We ran PBEsol on Ca2MgNi4Ga3 (space group P-4m2) and found that its cell volume per atom is 17 Å³ per atom.
In the lab, CN6O (Pnma) shows a volume of 13.58 Å³/atom (150 K, diffraction). We ran r²SCAN+D3(BJ) on CN6O (space group Pnma) (remark: doubtful: the pseudopotential, basis or grid may have caused an error) and found that its cell volume per atom is 13 Å³ per atom.
When CdPbF6 (space group R-3) (at 6 GPa) is calculated with GW (G0W0@PBE), the calculated lowest direct bandgap is 5.046 eV.
When tetradymite-type Sb2SeTe2 is calculated with r²SCAN+rVV10, the E_form is -0.2 eV atom⁻¹.
When Cd7MgS7Se (space group R3m) is calculated with SevenNet-l3i5 (machine-learned potential), the E_form is -0.7 eV atom⁻¹.
Experimentally, CCl3F3Si (C2/m) at ambient pressure has a volume of 21.24 Å³/atom (diffraction). We ran rVV10 on CCl3F3Si (space group C2/m) (P = 2 GPa) and found that its cell volume per atom is 18 Å³ per atom.
When Ga4Al2P3As3 (space group Pm) is calculated with r2SCAN, the cell volume per atom is 22 Å³ per atom.
When Ba2CaRuSe6 (space group I4/m) ((001) in-plane biaxial strain of -1.2%) is calculated with HSE06, the calculated energy band gap is 1.0 eV.
We ran PBEsol on Ti3Co3Ge2Si (space group P-62m) (-2% axial strain in the [11-20] direction) and found that its a-axis lattice constant is 6.065 angstrom, its unit-cell parameter c is 3.690 angstrom, its density is 7.061 g cm⁻³, its mean distance to the closest neighbouring atom is 2.413 angstrom, its shortest bond length from Co to its first coordination sphere is 2.326 angstrom and its longest Co–X distance (X = first-shell neighbor) is 2.919 angstrom.
We ran MS-PBEl on RuF2Br2 (space group Cmmm) (remark: not the ground state) and found that its maximum atom-resolved spin moment is 1.549 μB.
When NaAlSTe (space group I212121) is calculated with PET-OMat-S (machine-learned potential), the polycrystalline shear modulus in the Voigt-Reuss-Hill approximation is 11.78 GPa, the Hill Young's modulus EH is 30.59 GPa, the νH is 0.299, the polycrystalline longitudinal elastic wave velocity vl is 3.644 km s⁻¹, the aggregate shear-wave velocity VS is 1.952 km s⁻¹ and the Debye temperature (elastic) is 213.3 K.
We ran PET-OMat-S (machine-learned potential) on YNi2Zn (space group Pmma) and found that its polycrystalline shear modulus in the Voigt-Reuss-Hill approximation is 44.79 GPa, its Hill Young's modulus EH is 115.9 GPa, its νH is 0.293, its polycrystalline longitudinal elastic wave velocity vl is 4.680 km s⁻¹, its aggregate shear-wave velocity VS is 2.531 km s⁻¹ and its Debye temperature (elastic) is 332.9 K.